DyCuPb (P63mc): calculated and measured properties

### Lattice constant a
| source | value | notes |
|---|---|---|
| DFT (PBEsol) | 4.555 Å | calculated |
| experiment | 4.571 Å | X-ray diffraction |

### Lattice constant c
| source | value | notes |
|---|---|---|
| DFT (PBEsol) | 7.331 Å | calculated |
| experiment | 7.345 Å | X-ray diffraction |